Computed values

crystal & space group & functional & cell volume per atom [A^3/atom] & lab value \\
\hline
ordered W$_{0.875}$Mo$_{0.125}$ & No. 115 & LDA & 16 & - \\
AuGaTe$_{2}$ & No. 160 & PBE & 32 & - \\
fluorite ceric oxide & - & r2SCAN & 13 & volume 13.19 Å³/atom (295 K, diffraction) \\
ordered Mg$_{0.75}$Zn$_{0.25}$O & No. 166 & rigid-ion Morse (force field) & 9 & - \\
In2Ga2AlSbAs4 & Cm & PBE & 27 & - \\
ordered Mg$_{0.5}$Zn$_{0.5}$Se & No. 160 & PBEsol & 24 & - \\
SnPbGe$_{2}$Si$_{2}$ & No. 1 & vdW-DF-C09 & 27 & - \\
C54 titanium disilicide & - & SevenNet-l3i5 (machine-learned potential) & 14 & volume 14.14 Å³/atom (diffraction) \\
CoNiGeSi & P21/m & PBE & 13 & - \\
La$_{2}$Pt$_{3}$AuSnSi$_{3}$ & No. 1 & PBEsol & 20 & - \\
NiAs-type platinum monobismuthide & - & PBEsol & 23 & volume 22.13 Å³/atom (diffraction) \\
SnSi2GeO8 & P-1 & rigid-ion Morse (force field) & 9 & - \\
AlB$_{2}$N$_{2}$P & No. 44 & PBEsol & 9 & - \\
CSi$_{3}$ & No. 160 & Tersoff (force field) & 14 & - \\
TiTaSi$_{4}$ & No. 13 & PBEsol & 14 & - \\
cubic CsPbBr3 & Pm-3m & PET-OMat-S+D3(BJ) (machine-learned potential) & 42 & volume 40.45 Å³/atom (diffraction) \\
MgO & Fm-3m & PBEsol & 9 & volume 9.34 Å³/atom (diffraction) \\
ordered Hf$_{0.75}$Zr$_{0.25}$Al$_{3}$ & No. 38 & r2SCAN & 17 & - \\
ordered Cd$_{0.25}$Hg$_{0.75}$Se$_{0.25}$S$_{0.25}$Te$_{0.5}$ & Cm & Stillinger-Weber (force field) & 30 & - \\
Sr2SnTiO6 & P4mm & PBE & 13 & - \\
RhAsSe$_{3}$ & No. 12 & rev-vdW-DF2 & 23 & - \\
Al3InSb3N & R3m & PBE & 25 & - \\
Ge3Si3N8 & Pm & r2SCAN & 11 & - \\
SnBiSbTe$_{4}$ & No. 166 & r²SCAN+rVV10 & 33 & - \\
Pb$_{6}$S$_{5}$Se & No. 12 & PBE & 27 & - \\
NaAg2Cu3Cl6 & P31m & PBEsol & 22 & - \\
Au$_{2}$PbP$_{2}$ & No. 63 & PBE & 22 & volume 20.64 Å³/atom (diffraction) \\
PdSeS & Pca21 & PBEsol & 20 & - \\
Li (elemental lithium) & No. 229 & MEAM (force field) & 22 & volume 21.61 Å³/atom (293 K, diffraction) \\
ordered MoS$_{1.5}$Te$_{0.5}$ & No. 8 & PBE+D3(BJ) & 19 & - \\
Mg2HfZrO6 & R3 & LDA & 11 & - \\
Zr3Te2S & R32 & SevenNet-l3i5 (machine-learned potential) & 22 & - \\